Calculated properties

Ga2Al3N4As (R3m) / DFT-PBE / E_f -0.77 eV/atom
Sn4S3Se, 2D sheet / GLLB-SC / theoretical direct band gap 1.660 eV
monoclinic CoFe (P21/m, No. 11) / DFT-PBE / density of states N(E) averaged over approximately EF ± 0.2 eV 0.870 states/eV per atom / Fermi velocity averaged over the Fermi surface 3.242 10⁵ m/s / spin polarization ratio near the Fermi energy -62.63 % / largest on-site spin moment 2.546 μ_B [lab value: CoFe (Pm-3m): ordered moment 2.9 μB (for Fe, ordered alloy, neutron diffraction and magnetometer)]
tetragonal YLuP4C4 (P4/m, No. 83) / PET-MAD-S 1.6 (machine-learned potential) / frequency of the lowest Γ-point optical mode (negative values denote imaginary frequencies) 69.92 cm^-1
Sn3Si7 (R3m), +1.5% biaxial strain in the (0001) plane, other dimensions held / DFT (LDA) / density of states N(E) averaged over approximately EF ± 0.2 eV 0.033 states/eV per atom / ΔE vs. the undeformed cell 5.746 meV atom⁻¹ / mean in-plane stress σ∥ (positive = tensile) 2.602 GPa
rhombohedral TaNbMn2Ru4 (R-3m, No. 166), -3% biaxial strain in the (0001) plane, other dimensions held / DFT-PBE / average nearest-neighbor distance 2.610 Å / smallest first-neighbour distance of ruthenium 2.608 Å / maximum first-shell Ru–neighbour separation r_max 2.688 Å
B33 CuZr, +3% biaxial strain in the (100) plane / DFT-r2SCAN / maximum first-shell Cu–neighbour separation r_max 3.132 Å / ε⊥ (normal to the (100) plane) -3.228 %
rock-salt PbSe (Fm-3m, No. 225) / DFT-PBE / bulk modulus B0 47 GPa [lab value: bulk modulus 47.7 GPa (cubic, from elastic constants)]
cubic AlSb, +3% biaxial strain in the (111) plane / MACE-MPA-0 (machine-learned potential) / ΔE vs. the undeformed cell 16.86 meV atom⁻¹ / mean in-plane stress σ∥ (positive = tensile) 2.853 GPa
tetragonal SrSnO3 / SevenNet-l3i5+D3(BJ) (machine-learned potential) / V/N 13.5 A^3/atom [lab value: SrSnO3 (Pnma): volume 13.13 Å³/atom (diffraction)]
D022 TaAl3, +1% uniaxial strain along [001] / EAM (force field) / ΔE vs. the undeformed cell 0.257 meV atom⁻¹ / σ (uniaxial, tension positive) 0.507 GPa
NbC (P63/mmc) / rev-vdW-DF2 / theoretical VBM–CBM gap 0.00 eV [lab value: NbC (Fm-3m): band gap 0 eV (a metal, no gap)]
rhombohedral Fe3AlO6 (R3, No. 146), -0.8% uniaxial strain along [0001] / SevenNet-l3i5 (machine-learned potential) / ΔE vs. the undeformed cell 0.457 meV atom⁻¹ / σ (uniaxial, tension positive) -1.830 GPa
monoclinic BiP4TaO10 (Pc, No. 7) / HSE06@PBE / theoretical VBM–CBM gap 2.59 eV
1T-HfSe2 (P-3m1), +0.8% biaxial strain in the (0001) plane / PBE+D3(BJ) / frequency of the lowest Γ-point optical mode (negative values denote imaginary frequencies) 94.94 cm^-1
L12 Pt3Pb (Pm-3m, No. 221) / SevenNet-l3i5 (machine-learned potential) / arithmetic mean of the Voigt and Reuss shear moduli 38.51 GPa / modulus of elasticity (Hill average) 107.4 GPa / C11 214.8 GPa / C12 147.8 GPa / C44 42.26 GPa / Poisson's ratio (Hill) 0.395
orthorhombic BaPbAsI (Pmm2, No. 25) / PET-OMAD-S (machine-learned potential) / frequency of the lowest Γ-point optical mode (negative values denote imaginary frequencies) -36.15 cm^-1
VWSe4, 2D sheet, on the lattice of MoWSe4 / DFT-PBE / magnetic moment 0.09 μ_B/atom
orthorhombic GeSnSbCl (Amm2, No. 38) / DFT-PBEsol / calculated density 5.901 g/cc / average nearest-neighbor distance 2.890 Å / unit-cell edge length a 3.772 Å / b lattice parameter 4.086 Å / average distance from the Ge site to its 11 nearest neighbors 3.247 Å
trigonal In3B5N8 (P3m1, No. 156) / DFT (LDA) / density of states N(E) averaged over approximately EF ± 0.4 eV 0.254 states/eV per atom
cubic perovskite CsGeI3 / AM05 / arithmetic mean of the Voigt and Reuss shear moduli 11.45 GPa / modulus of elasticity (Hill average) 28.58 GPa / C11 43.43 GPa / C12 6.62 GPa / C44 8.25 GPa
monoclinic Ge2Sb2Se5 (Cm, No. 8) / DFT-PBEsol / V/N 25.0 A^3/atom
trigonal Ge2Sb2Te5, -2.4% biaxial strain in the (0001) plane, other dimensions held / rVV10 / ΔE vs. the undeformed cell 11.84 meV atom⁻¹ / mean in-plane stress σ∥ (positive = tensile) -2.636 GPa
monoclinic Sr3Pb3Nb4S16 (C2/m, No. 12), on the lattice of Ba3Pb3Nb4S16 / DFT-PBEsol / average nearest-neighbor distance 2.412 Å / mean distance between the Sr site and its first-shell neighbors 3.301 Å